At the DFT-HSE06 level, CaZnAl2 [R-3m] shows a mean atomic volume of 22.4 Å^3/atom.
According to rev-vdW-DF2, Ca2Sn4Se5S [Cmmm] has a mean atomic volume of 27.5 Å^3/atom.
At the DFT-r2SCAN level, ZnIn2S2Se2 [P1] shows a mean atomic volume of 25.8 Å^3/atom.
At the DFT-HSE06 level, CdZn3Hg2S5Se [Cm] shows a mean atomic volume of 23.2 Å^3/atom.
At the optB86b-vdW level, InSn [Pmmn] shows a mean atomic volume of 26.9 Å^3/atom.
At the PET-OMat-S (machine-learned potential) level, BaMg2Ge2 [Fmmm] shows a mean atomic volume of 25.2 Å^3/atom. As measured, BaMg2Ge2 (I4/mmm) has a volume of 24.71 Å³/atom (diffraction).
According to DFT-r2SCAN, fluorite-type erbium dihydride (+1% biaxial strain in the (110) plane) has a mean atomic volume of 11.6 Å^3/atom. When unstrained ErH2 (Fm-3m) is measured, the volume is 11.20 Å³/atom (diffraction).
According to DFT-PBEsol, Fe9Ge [C2/m] (at 10 GPa) has a mean atomic volume of 10.6 Å^3/atom.
At the DFT-PBEsol level, zinc-blende ZnS shows a mean atomic volume of 19.2 Å^3/atom. Experimentally, it has a volume of 19.78 Å³/atom (diffraction).
At the DFT-r2SCAN level, ZrNb4VN6 [R3] shows a mean atomic volume of 10.5 Å^3/atom.
According to GFN1-xTB (tight binding), Al6P5As [P3m1] has a mean atomic volume of 21.5 Å^3/atom.
According to DFT (LDA), ZrGeO4 [I41/a] has a mean atomic volume of 10.1 Å^3/atom. In the lab, it shows a volume of 10.41 Å³/atom (diffraction).
According to DFT-PBEsol, YAuF6 [R-3] (remark: doubtful) has a mean atomic volume of 18.3 Å^3/atom.
At the PET-MAD-S 1.6 (machine-learned potential) level, Rh2CuAl4 [P4/mmm] shows a mean atomic volume of 14.6 Å^3/atom.
At the Stillinger-Weber (force field) level, Cd6S2Te3Se [Cm] shows a mean atomic volume of 29.7 Å^3/atom.
At the PET-MAD-S 1.6 (machine-learned potential) level, Cs2AuBr [R3m] shows a mean atomic volume of 47.6 Å^3/atom.
At the SevenNet-l3i5 (machine-learned potential) level, FeIr7 [Fm-3m] (remark: not the ground state) shows a mean atomic volume of 14.2 Å^3/atom.
At the HISS level, TaW2Mo5 [I4/mmm] shows a mean atomic volume of 15.7 Å^3/atom.
According to PET-OMat-S (machine-learned potential), Cd2MgSTe2 [P3m1] has a mean atomic volume of 32.2 Å^3/atom.
According to BEEF-vdW, Mg2Ni [I4/mcm] has a mean atomic volume of 17.4 Å^3/atom. Experiment gives Mg2Ni (P6222) a volume of 17.17 Å³/atom (diffraction).
According to SevenNet-0 (machine-learned potential), Pb2SnF8 [C2/m] has a mean atomic volume of 17.5 Å^3/atom.
According to PET-MAD-S 1.6 (machine-learned potential), MgZrCuZn [F-43m] has a mean atomic volume of 16.5 Å^3/atom.
According to revTPSS, Sr2YLaIr [P4/mmm] has a mean atomic volume of 38.2 Å^3/atom.
At the DFT-r2SCAN level, Zr4Ti4SiGe3 [I4mm] shows a mean atomic volume of 18.0 Å^3/atom.
At the r²SCAN+D3(BJ) level, black arsenic shows a mean atomic volume of 23.4 Å^3/atom. Experimentally, it has a volume of 22.13 Å³/atom (diffraction).
According to MACE-MPA-0 (machine-learned potential), Mo2Pt3Ag3 [Amm2] has a mean atomic volume of 16.4 Å^3/atom.
At the DFT (LDA) level, r-BS [R-3m] shows a mean atomic volume of 13.1 Å^3/atom.
According to DFT-r2SCAN, tetragonal lanthanum vanadate [I41/amd] has a mean atomic volume of 15.2 Å^3/atom. Experimentally, LaVO4 (P21/c) has a volume of 13.91 Å³/atom (diffraction).
According to DFT (LDA), Mg3BN3 [P4/mmm] has a mean atomic volume of 10.5 Å^3/atom. As measured, Mg3BN3 (P63/mmc) has a volume of 12.46 Å³/atom (diffraction).
At the rVV10 level, Hf3Se3S2Te [P1] shows a mean atomic volume of 26.1 Å^3/atom.
At the DFT-r2SCAN level, Ag2ScAlO4 [P-6m2] (2 + 2 superlattice) shows a mean atomic volume of 12.4 Å^3/atom.
At the HISS level, NbWRu6Si4 [I4/mmm] (+1% uniaxial strain along [001]) shows a mean atomic volume of 13.0 Å^3/atom.